crystal; symmetry; system; experiment; theory; remark; atomic volume [A^3/atom]
tetragonal Cd5OS4; I-4m2, tetragonal; -; -; DFT (r2SCAN); -; 23.1
tetragonal PbS2; I4/mcm, tetragonal; -; -; DFT-PBEsol; -; 22.9
tetragonal CaPtSn; P4/nmm, tetragonal; -; -; DFT (r2SCAN); -; 24.5
HfZrTiS6; P3m1; -; -; rVV10; -; 21.8
MnCo4Ga3; R-3m; -; -; HISS; doubtful; 13.8
AlB2-type MnB2; -; -; volume 7.93 Å³/atom (diffraction); HISS; -; 8.5
rhombohedral Rb2AuF; R-3m, rhombohedral; -; -; DFT (r2SCAN); -; 30.3
cubic BaSr2Mg; Fm-3m, cubic; -; -; SCAN; -; 44.6
cubic Ra2ZrSnO6; Fm-3m, cubic; -1% (001) biaxial strain; -; DFT-PBEsol; -; 14.5
tetragonal Sc2AuO2; I4/mmm, tetragonal; -; -; MACE-MPA-0 (machine-learned potential); doubtful: it relaxed to a cell whose proportions differ from the given one's by over 8%; 15.5
trigonal HfSSe; P3m1, trigonal; -1.6% (0001) biaxial strain; -; r2SCAN+D3(BJ); -; 23.2
tetragonal WPt3; I4/mmm, tetragonal; at 5 GPa; -; hybrid DFT (HSE06); -; 14.8
InGaAsSb; P4mm; +0.75% biaxial strain in the (001) plane; -; HISS+SOC; -; 25.9
orthorhombic YHfTiIr2; F222, orthorhombic; -; -; r2SCAN+SOC; -; 20.4
tetragonal MgCd4O5; I4/m, tetragonal; -1% (100) biaxial strain; -; DFT (r2SCAN); -; 12.2
orthorhombic CrB; -; -; volume 8.55 Å³/atom (diffraction); HSE12s; -; 8.0
cubic ZrNbAl4; F-43m, cubic; +1% (001) biaxial strain; -; r2SCAN+rVV10; -; 16.8
rhombohedral Ra2LaSbO6; R-3, rhombohedral; -0.75% strain applied along the [11-20] axis; -; DFT-PBEsol; -; 16.4
orthorhombic Zn2SeTe; Pmmn, orthorhombic; -; -; DFT (r2SCAN); -; 21.2
monoclinic MgZnHgO3; P2/m, monoclinic; -; -; CAM-B3LYP+SOC; -; 12.0
orthorhombic Mg2Hf5Zr3Zn2; Imm2, orthorhombic; -; -; DFT (LDA); -; 19.8
cubic Ba2TiFeO6; Fm-3m, cubic; -; -; BEEF-vdW; -; 13.0
trigonal PbRu2O6; P-31m, trigonal; -; -; HSEsol; -; 12.9
trigonal LiZrSe2; P-3m1, trigonal; +0.75% strain applied along the [0001] axis; -; MACE-MPA-0 (machine-learned potential); -; 20.4